Computed values

triclinic Ba3Sb2O6 (P-1) by HSE06 => theoretical least direct gap 3.81 eV, theoretical band gap with spin-orbit coupling 3.78 eV, theoretical least direct gap with spin-orbit coupling 3.81 eV
monoclinic CrPSe3S (C2/m) by HSE06 => theoretical least direct gap 1.29 eV
Ba2HoCu3O6 (P4/mmm) by HSE06 (remark: 4f levels left out) => theoretical least direct gap 3.04 eV
SrGaS3 (P-1) by HSE06 => theoretical least direct gap 3.76 eV, theoretical band gap with spin-orbit coupling 3.43 eV
monoclinic SmDy3S6 (P2_1/m) by HSE06 (remark: 4f levels left out) => theoretical least direct gap 1.84 eV
Ag2Bi2Al2S3Cl8 (P-62c) by HSE06 => theoretical least direct gap 2.82 eV, theoretical band gap with spin-orbit coupling 2.07 eV, theoretical least direct gap with spin-orbit coupling 2.07 eV [experiment: band gap 2.2 eV (powder, diffuse reflectance)]
Rb2UTe3 (C2/m) by HSE06 => theoretical least direct gap 2.01 eV
triclinic YSbO4 (P-1) by HSE06 => theoretical least direct gap 4.43 eV, theoretical band gap with spin-orbit coupling 4.35 eV, theoretical least direct gap with spin-orbit coupling 4.43 eV
monoclinic RbV2IO8 (C2/m) by HSE06 => theoretical least direct gap 2.96 eV, theoretical band gap with spin-orbit coupling 2.45 eV, theoretical least direct gap with spin-orbit coupling 2.86 eV
orthorhombic BT4 (BaTi4O9) (Pmmn) by GW (G0W0 from r2SCAN) => theoretical least direct gap 4.90 eV, quasiparticle weight at valence top 0.73, quasiparticle weight at conduction bottom 0.74, theoretical band gap with spin-orbit coupling 4.67 eV, theoretical least direct gap with spin-orbit coupling 4.90 eV [experiment: band gap 3.7 eV]
tetragonal K3GeF7 (P4/mbm) by HSE06 => theoretical least direct gap 7.20 eV, theoretical band gap with spin-orbit coupling 7.18 eV
KYBeF6 (P21/m) by HSE06 => theoretical least direct gap 9.98 eV, theoretical band gap with spin-orbit coupling 9.84 eV
C8H9NS (P21/c) by r2SCAN+rVV10 => theoretical least direct gap 3.22 eV
tetragonal Na2CaCoO4 (I-4) by HSE06 => theoretical least direct gap 2.87 eV
orthorhombic Pm2O2(CO3) (Cmcm) by HSE06 (remark: 4f levels left out) => theoretical least direct gap 5.63 eV
BiHg4S2Cl5 (P21) by HSE06 => theoretical least direct gap 3.28 eV, theoretical band gap with spin-orbit coupling 2.64 eV, theoretical least direct gap with spin-orbit coupling 2.68 eV [experiment: band gap 2.52 eV (powder, diffuse reflectance)]
cubic C8H24Cl6N2Re (Fm-3m) by HSE06 => theoretical least direct gap 4.36 eV
monoclinic AcCoF6 (C2/m) by HSE06 => theoretical least direct gap 4.26 eV, theoretical band gap with spin-orbit coupling 4.21 eV
orthorhombic SrIn2NpF8 (Pmmm) by HSE06 => theoretical least direct gap 2.03 eV
orthorhombic Ca3B2N4 (Immm) by HSE06 => theoretical least direct gap 2.67 eV, theoretical band gap with spin-orbit coupling 2.52 eV
monoclinic RaYF5 (C2/c) by HSE06 => theoretical least direct gap 9.14 eV, theoretical band gap with spin-orbit coupling 9.04 eV, theoretical least direct gap with spin-orbit coupling 9.06 eV
Li3IBr2 (Imm2) by HSE06 => theoretical least direct gap 5.35 eV, theoretical band gap with spin-orbit coupling 5.16 eV, theoretical least direct gap with spin-orbit coupling 5.16 eV
monoclinic Ca5Sn2N6 (C2/m) by HSE06 => theoretical least direct gap 2.37 eV, theoretical band gap with spin-orbit coupling 2.37 eV, theoretical least direct gap with spin-orbit coupling 2.37 eV
Ag2SeF6 (C2/m) by HSE06 => theoretical least direct gap 4.55 eV, theoretical band gap with spin-orbit coupling 3.87 eV